First-principles data

Compound & Symmetry & Case & Theory & Result & experimental value \\
\hline
trigonal ordered Ga$_{0.5}$Al$_{0.5}$As & P3m1, no. 156 & - & PET-OMat-S (machine-learned potential) & minimum optical phonon frequency ω$_{min}$ at the Γ point (imaginary modes negative) 62.69 1/cm & - \\
Ag2InGe & Fm-3m & - & GGA-PBE & formation energy 0.15 eV per atom & - \\
orthorhombic Al$_{2}$CuRu & Cmmm, no. 65 & (100)-plane biaxial strain: -1.5% & PET-MAD-S 1.6 (machine-learned potential) & total energy per atom referenced to zero strain 5.126 meV/atom; mean in-plane stress (negative in compression) -4.255 GPa & - \\
ZrNb4C2N3 & R3m & -0.8% biaxial strain in the (0001) plane & PET-MAD-S 1.6 (machine-learned potential) & total energy per atom referenced to zero strain 1.685 meV/atom; mean in-plane stress (negative in compression) -2.770 GPa & - \\
trigonal Ga$_{5}$InP$_{6}$ & P3m1, no. 156 & - & GFN1-xTB (tight binding) & bulk modulus 71 GPa & - \\
NbTeF2 & P4/mmm & - & SCAN & N(E) within ~0.2 eV of E$_{F}$ 0.603 states/eV per atom; mean Fermi velocity ⟨v$_{F}$⟩ 4.374 10⁵ m/s & - \\
LaYH2O4 & Pm & - & r²SCAN & CBM effective mass 0.61 mₑ & - \\
hexagonal Pd$_{3}$Co$_{5}$ & P$\bar{6}$m2, no. 187 & - & GGA-PBE & formation energy 0.07 eV per atom & - \\
tetragonal Pd$_{5}$PtCo$_{2}$ & P4/mmm, no. 123 & - & GGA-PBEsol & atomic volume 13.7 A^3/atom & - \\
CdI2-type FeCl$_{2}$ & - & initial space group C2/m & GGA-PBE & N(E) within ~0.2 eV of E$_{F}$ 0.856 states/eV per atom; mean Fermi velocity ⟨v$_{F}$⟩ 1.371 10⁵ m/s; degree of spin polarisation around E$_{F}$ -100 %; max. atomic spin moment m$_{s}$ 3.409 μB & FeCl2 (CdCl2 type, R-3m): ordered moment = 4.5 μB (for Fe, extrapolated to 0 K) \\
rhombohedral In$_{5}$Cl$_{9}$ & R$\bar{3}$c, no. 167 & +2.4% biaxial strain parallel to (0001), zero out-of-plane strain & GGA-PBEsol & CBM effective mass 0.63 mₑ & - \\
α-Ta & - & - & GGA-PBE & atomic volume 18.2 A^3/atom & volume = 18.06 Å³/atom (diffraction) \\